Computed values

Compound  Symmetry  Case  observed  Functional  Remark  Calculated Eg (direct) [eV]
Sn₃Ge₃N₈  R3, #146  (0001) plane strained biaxially by -2.4%, remaining dimensions unchanged  -  HSE06@PBE  -  2.234
SiO₂  I4/mmm, #139  +1.5% (001) biaxial strain  unstrained SiO2 (P42/mnm): optical gap = 8.75 eV (single crystal, 290 K, optical absorption threshold)  GLLB-SC  -  10.00
ZrPtGe  F-43m, #216  -  -  PBE  doubtful  1.741
LiGaAsCl  I2₁2₁2₁, #24  under 1.5 GPa  -  HSE06@PBE  doubtful: the step to a band edge, which was taken from another method's bands, may not hold here  1.819